First-principles data

Q: What does PBEsol+U give for ScAuO2 (P63/mmc)?
A: The cell volume per atom is 13.5 A^3/atom.

Q: What does r2SCAN give for Sr2GeSe4 (P21/m)?
A: The cell volume per atom is 28.8 A^3/atom.
In the lab, Sr2GeSe4 (Ama2) shows a volume of 28.70 Å³/atom (diffraction).

Task: estimate the vdW-DF3-opt2 result for trigonal S2Te4Ti3 (P3m1, No. 156).
Answer: cell volume per atom 24.3 A^3/atom

Task: estimate the PET-OMAD-S (machine-learned potential) result for tetragonal Pb3SeSn2Te4 (I4mm, No. 107) (uniaxial [100] strain of -1.2%).
Answer: cell volume per atom 31.4 A^3/atom